Simulation summary

A two-dimensional structure of In8Te2Se5S (uniaxial strain of -3% in the sheet plane, transverse to the shortest primitive vector) was studied in PBEsol, where its valence band maximum below the vacuum level equals 5.88 eV. Within rev-vdW-DF2, nickel gallium sulfide (C2/m, no. 12) (uniaxially strained by +1.5% along [010]) is found to have a longest S–neighbour distance in the first coordination sphere of 2.406 angstrom and a mean transverse normal strain of -0.356 %. GeSi2C3 (P3m1, no. 156) was studied in PBEsol, where its calculated density equals 4.170 g/cm3, its mean NN distance equals 1.899 angstrom, its a equals 3.139 angstrom, its lattice parameter c equals 7.692 angstrom and its ⟨dNN⟩ (Ge site, 4-fold coordination) equals 1.957 angstrom. Cs2NaAlCl6 (Fm-3m, no. 225) was studied in PET-MAD-S 1.6 (machine-learned potential), where its Hill shear modulus equals 14.63 GPa, its aggregate Young's modulus Y (VRH) equals 36.28 GPa, its C11 equals 41.41 GPa, its C12 equals 14.21 GPa, its C44 equals 15.35 GPa and its νH equals 0.240. Within PBE0@PBE, B3As2Sb (Imm2, no. 44) (ordered Cm structure) is found to have a calculated E_gap of 2.05 eV. scandium tantalate (P-1, no. 2) (uniaxially strained by +1.5% along [100]) was studied in PBEsol, where its longest Sc–neighbour distance in the first coordination sphere equals 2.228 angstrom and its mean transverse normal strain equals -0.350 %. Within PBE+D3(BJ), Cu2ZnGeTe4 (I-42m) (+2% biaxial strain in the (100) plane) is found to have a volume per atom of 27.1 A^3/atom. TiNbCN (P4/mmm, no. 123) was studied in LDA (VWN), where its density of electronic states g(E) within roughly 0.2 eV on either side of the Fermi level equals 0.388 states/eV per atom and its average Fermi velocity equals 7.075 10⁵ m/s. Within PBEsol, ZrTiSiGe (Pm, no. 6) is found to have a volume per atom of 16.4 A^3/atom. Within PET-OMat-S (machine-learned potential), InBP2 (R3m, no. 160) is found to have a wavenumber of the lowest-lying optical phonon at the Brillouin zone centre (negative if imaginary) of 108.4 cm^-1. Within PBE, Ag3Sn (Pm-3m, no. 221) is found to have a density of electronic states g(E) within roughly 0.2 eV on either side of the Fermi level of 0.282 states/eV per atom, a Hill shear modulus of 20.82 GPa, an aggregate Young's modulus Y (VRH) of 57.39 GPa, a C11 of 98.44 GPa, a C12 of 68.52 GPa and a C44 of 25.98 GPa. As measured, Ag3Sn (Pmmn) has a Young's modulus of 75 GPa (nanoindentation). Mg2Zn3O5 (I-4m2, no. 119) (uniaxially strained by +0.75% along [001]) was studied in PBEsol, where its mean transverse normal strain equals -0.320 %. Within LDA, PtAg2NiSi4 (Pm, no. 6) (remark: doubtful: it includes the strain energy of another functional's geometry) is found to have a ΔHf of -0.13 eV per atom. strontium titanate (P4/mbm, no. 127) was studied in rSCAN, where its volume per atom equals 12.0 A^3/atom. In experiments on SrTiO3 (Pm-3m), the volume is 11.91 Å³/atom (diffraction). Mo4S3Te5 (Pm, no. 6) (ε_biax = +3% in the (001) plane, all other strains zero) was studied in PBE+D3(BJ), where its calculated E_gap equals 0.00 eV. Within PBE, WO3 (Pm-3m) (+1% uniaxial strain along [001]) is found to have a volume per atom of 14.1 A^3/atom. When unstrained WO3 (P21/c) is measured, the volume is 13.22 Å³/atom (diffraction). Within r²SCAN, In2AsPO8 (C2) (remark: doubtful: it includes the strain energy of another functional's geometry) is found to have a ΔHf of -1.79 eV per atom. LaAlSi (I41md) (+1% biaxial strain in the (001) plane) was studied in PET-OMat-S (machine-learned potential) (remark: without LO-TO splitting), where its highest-frequency Γ mode without LO–TO splitting equals 409 cm^-1. Experiment gives unstrained LaAlSi (body-centered tetragonal, LaPtGe-type, I41md) a highest zone-centre phonon of 422 cm⁻¹ (single crystal, 300 K, polarized Raman spectroscopy). Within SevenNet-l3i5 (machine-learned potential), YScAl2N4 (P2/m, no. 10) is found to have a volume per atom of 10.8 A^3/atom. Al2Se3 (P-3m1) was studied in GW (G0W0 from PBE), where its calculated E_gap equals 1.07 eV. In the lab, Al2Se3 (wurtzite, P63mc) shows a band gap of 3.1 eV (298 K). Within r²SCAN, defect chalcopyrite ZnGa2S4 (I-4) (+1% biaxial strain in the (001) plane) is found to have a calculated Eg (direct) of 2.864 eV. Within PET-OMAD-S (machine-learned potential), Y2Al2GeSi (Amm2) (at 8 GPa) is found to have a volume per atom of 18.0 A^3/atom. Within r²SCAN, CrMoN2 (Pmm2, no. 25) is found to have a density of electronic states g(E) within roughly 0.2 eV on either side of the Fermi level of 0.607 states/eV per atom and an average Fermi velocity of 3.595 10⁵ m/s. Si2CGe (P-4m2, no. 115) (ε_biax = +2% in the (001) plane, all other strains zero) was studied in LDA (VWN), where its density of electronic states g(E) within roughly 0.2 eV on either side of the Fermi level equals 0.168 states/eV per atom.